First-principles data

PBEsol run on Sc2MnCdC (P4/mmm), on the lattice of Sc2MnAuC finished: theoretical E_g = 0.00 eV
r2SCAN run on Nb4Ta2TiZrGe4 (Pmm2, #25) finished: electronic density of states near the Fermi level (within about 0.4 eV) = 0.457 states/eV per atom
SevenNet-l3i5 (machine-learned potential) run on Na4LiI5 (R-3m), -2% biaxial strain in the (11-20) plane finished: volume per atom = 32.5 Å³/atom
r2SCAN run on Mg2SnPbSe4 (R3m, #160) finished: crystal density = 5.862 g cm⁻³, mean nearest-neighbour (NN) spacing = 2.861 Å, a = 4.076 Å, c-axis length = 40.79 Å, mean Mg-site bond distance (CN = 6) = 2.795 Å
MACE-MPA-0 (machine-learned potential) run on MoSi (P213, #198) finished: isotropic aggregate V_P = 6.756 km/s, isotropic aggregate V_S = 3.438 km/s, elastic-constant Debye temperature T_D = 469.5 K
r2SCAN run on BiKSTe (R3m, #160) finished: C33 = 50.30 GPa, C44 = 21.03 GPa, VRH Poisson's ratio = 0.259, isotropic aggregate V_P = 3.350 km/s, isotropic aggregate V_S = 1.912 km/s, elastic-constant Debye temperature T_D = 199.3 K
PET-OMAD-S (machine-learned potential) run on Hf3Sb4 (I4/mmm) finished: B_0 = 87 GPa
GW (G₀W₀@r²SCAN) run on KInI3 (R3) finished: theoretical E_g = 2.11 eV
LDA (VWN) run on LaMg2As2 (P-3m1, #164), +1.5% biaxial strain parallel to (0001) finished: theoretical E_g = 0.00 eV
PBEsol run on B2 MnNi (Pm-3m, #221), +1% biaxial strain parallel to (001) finished: electronic density of states near the Fermi level (within about 0.2 eV) = 0.752 states/eV per atom, mean Fermi velocity ⟨v_F⟩ = 3.370 10⁵ m/s, spin polarization P close to the Fermi level = -63.02 %, maximum local spin moment = 3.423 Bohr magnetons, magnetocrystalline anisotropy energy E_MCA (positive favors an easy axis) = 0.018 meV atom⁻¹, magnetocrystalline anisotropy energy density (positive for an easy axis) = 0.242 MJ/m³
r²SCAN+rVV10 run on ThZrTiO6 (Cm), +0.8% uniaxial strain along [100] finished: volume per atom = 13.7 Å³/atom
PBEsol run on TiZrHf6N2 (P4/mmm, #123), P4/mmm ordering, 67% unlike pairs finished: theoretical E_g = 0.00 eV
r2SCAN run on GeC (R3m, #160) finished: theoretical E_g = 2.33 eV
PBE+U run on LaMnWO6 (Cc) finished: volume per atom = 13.9 Å³/atom
r2SCAN run on CrPt2Cd (P4/mmm), +2.4% uniaxial strain along [110], other dimensions held finished: electronic density of states near the Fermi level (within about 0.4 eV) = 0.689 states/eV per atom, maximum local spin moment = 3.086 Bohr magnetons, E_strain = 6.777 meV atom⁻¹, σ (uniaxial, tension positive) = 5.265 GPa
r2SCAN run on Sc2Se3 (Fddd), -1.5% uniaxial strain along [001] finished: a = 7.776 Å, length of lattice vector b = 10.91 Å, c-axis length = 22.76 Å, crystal density = 4.498 g cm⁻³, mean nearest-neighbour (NN) spacing = 2.689 Å, minimum first-shell coordination distance d_min of Se = 2.689 Å; vs experiment: Sc2Se3 (Fddd): a = 7.668, b = 10.846 Å (diffraction cell quoted from ICSD 651804, on the paper's own axes); unstrained Sc2Se3 (Sc2S3 type, orthorhombic, Fddd): density = 4.55 g/cm³ (298 K)